Calculations on Li8Po3Te in Pm-3m with DFT-HSE06 yield a calculated bandgap energy of 2.8 eV.
Calculations on Nb3MoS8 in R3m with HSE06+D3(BJ) (remark: doubtful: the cell and its end members may not have kept one structure) yield an alloy formation enthalpy from the R3m parent compounds MoS2 and NbS2 of 4.756 meV per atom.
Calculations on ceria (CeO2) in Fm-3m with DFT-r2SCAN yield a volume per atom of 13 Å^3/atom. Experimentally, it has a volume of 13.19 Å³/atom (295 K, diffraction).
With DFT-PBEsol, we obtain for Ge2Sn4Se5Te in P3m1 a volume per atom of 25 Å^3/atom.
With PET-OMat-S (machine-learned potential), we obtain for Ba3Y2S6 in I4/mmm a volume per atom of 31 Å^3/atom.
With r²SCAN+rVV10, we obtain for AuZn2Al6 in P-62m a near-Fermi-level density of states (DOS, window half-width ≈ 0.2 eV) of 0.247 states/eV per atom.
Calculations on K3RbCl4 in Cmmm with DFT-r2SCAN yield a mass density of 2.206 g/cc, an average nearest-neighbor distance of 3.161 Å, a lattice parameter a of 9.026 Å, a cell parameter along the b axis of 12.76 Å, a unit cell dimension c of 4.506 Å and a mean bond length between the Rb site and its 6 nearest neighbours of 3.246 Å. Experiment gives K0.75Rb0.25Cl (alloy, rock salt, Fm-3m) a density of 2.218 g/cm³ (300 K, X-ray density).
Calculations on Pt3SSe2Te3 in P3m1 (ε = +3% along [1-100], all other strain components zero) with rVV10 yield a near-Fermi-level density of states (DOS, window half-width ≈ 0.2 eV) of 0.364 states/eV per atom, an energy difference ΔE with respect to the unstrained lattice of 9.120 meV per atom and a σ_uniaxial (tensile > 0) of 3.998 GPa.
Calculations on KLi2Sb in R3m with DFT (LDA) yield a volume per atom of 28 Å^3/atom.
Calculations on HgGeSb2 in R-3m with PET-OMat-S (machine-learned potential) yield an elastic modulus C44 of 20.98 GPa, a Voigt-Reuss-Hill Poisson ratio ν_VRH of 0.375, a longitudinal wave speed cL in a polycrystal of 3.004 km s⁻¹, a speed of sound (shear waves, polycrystal) of 1.345 km s⁻¹ and a Debye temperature (elastic) of 152.3 K.
Calculations on ordered GaP0.75As0.25 in P3m1 with DFT-HSE06 (remark: without LO-TO splitting) yield an ω_max(Γ) of 386 cm⁻¹.
With DFT-HSE06, we obtain for Li4NI in R-3m (constrained to the Li4NBr lattice) a calculated minimum direct band gap of 3.168 eV.
Calculations on BaAuInGa2 in Imm2 (constrained to the BaZnInGa2 lattice) with DFT-r2SCAN yield an electrical resistivity at 300 K of 20 μΩ-cm.
With SOGGA11, we obtain for magnesium orthosilicate (Mg2SiO4) in Fd-3m a formation energy from the elements of -2.4 eV/atom. As measured, it has a formation enthalpy of -3.15 eV/atom (298.15 K).
With TM, we obtain for CuNb2Sb3 in P-4m2 (+0.75% [001] uniaxial strain) a volume per atom of 19 Å^3/atom.
Calculations on RuRh4Ga5 in P4/mmm (constrained to the RuRh4Al5 lattice) with r²SCAN+rVV10 yield a near-Fermi-level density of states (DOS, window half-width ≈ 0.2 eV) of 0.259 states/eV per atom.
Calculations on Zn2InGa3O8 in R-3m with r²SCAN+D3(BJ)-ATM yield a formation energy from the elements of -1.9 eV/atom.
With DFT-PBEsol, we obtain for SrZn5 in P6/mmm (remark: without LO-TO splitting) an ω_max(Γ) of 219 cm⁻¹.
Calculations on LaYMo2N6 in Pm (ε = +2.4% along [001], all other strain components zero) with DFT-PBEsol (remark: doubtful) yield an average high-frequency dielectric constant of 8.092 and a direction-averaged n(0) of 2.845.
Calculations on SbSeS in Cm with DFT (LDA) (remark: doubtful) yield an orientationally averaged effective hole mass (harmonic average) of 0.505 m_e.
Calculations on Sc2Sn2O7 in C2/m with DFT-PBEsol yield a Debye temperature (elastic) of 402.3 K.
Calculations on Sc2InGaN4 in R-3m with MS1 yield a volume per atom of 11 Å^3/atom.
Calculations on V4W in R-3m with DFT-r2SCAN yield a lowest ω_opt(Γ) (< 0 if imaginary) of 184.7 cm⁻¹.
Calculations on Ga3Al2P4N in R3m with DFT-HSE06 yield a formation energy from the elements of -0.4 eV/atom.